Mo3Al8 [C2/m]
functional: r2SCAN meta-GGA
bulk modulus B$_{0}$: 153 GPa

Sc$_{5}$SiTe$_{5}$ [C2/m]
functional: r2SCAN meta-GGA
bulk modulus B$_{0}$: 58 GPa

SrPd$_{2}$As$_{2}$ [I4/mmm]
functional: r2SCAN meta-GGA
bulk modulus B$_{0}$: 90 GPa

Pb$_{2}$WO$_{5}$ [P2$_{1}$/c]
functional: r²SCAN+rVV10
bulk modulus B$_{0}$: 35 GPa

IrAl$_{5}$ [I4/mcm]
functional: r2SCAN meta-GGA
bulk modulus B$_{0}$: 119 GPa

Li$_{3}$MgGa$_{2}$ [C2/m]
functional: r2SCAN meta-GGA
bulk modulus B$_{0}$: 33 GPa

Ru$_{5}$CuAl$_{6}$ [P$\bar{3}$m1]
functional: r2SCAN meta-GGA
bulk modulus B$_{0}$: 205 GPa

Fe$_{5}$B$_{6}$ [Cmmm]
functional: r2SCAN meta-GGA
bulk modulus B$_{0}$: 237 GPa

Ba$_{3}$Te$_{2}$O$_{9}$ [R$\bar{3}$c]
functional: r²SCAN+rVV10
bulk modulus B$_{0}$: 77 GPa

NaVO$_{2}$ [R$\bar{3}$m]
functional: r²SCAN+U
bulk modulus B$_{0}$: 127 GPa

Hf3Pd4Ge4 [Immm]
functional: r2SCAN meta-GGA
bulk modulus B$_{0}$: 165 GPa

Ba$_{2}$Sb [I4/mmm]
functional: r²SCAN+rVV10
bulk modulus B$_{0}$: 26 GPa

NaBa$_{3}$Ti$_{5}$Ta$_{3}$O$_{21}$ [Cmc2$_{1}$]
functional: DFT-LDA
bulk modulus B$_{0}$: 160 GPa

NbCrSi [P$\bar{6}$2m]
functional: r2SCAN meta-GGA
bulk modulus B$_{0}$: 173 GPa

GaSiP [Imm2]
functional: r²SCAN+rVV10
bulk modulus B$_{0}$: 90 GPa

AgCrSe2 [R3m]
functional: r2SCAN meta-GGA
bulk modulus B$_{0}$: 71 GPa
experiment: bulk modulus = 57.8 GPa (roughly, at room temperature, from ultrasonic speeds of sound)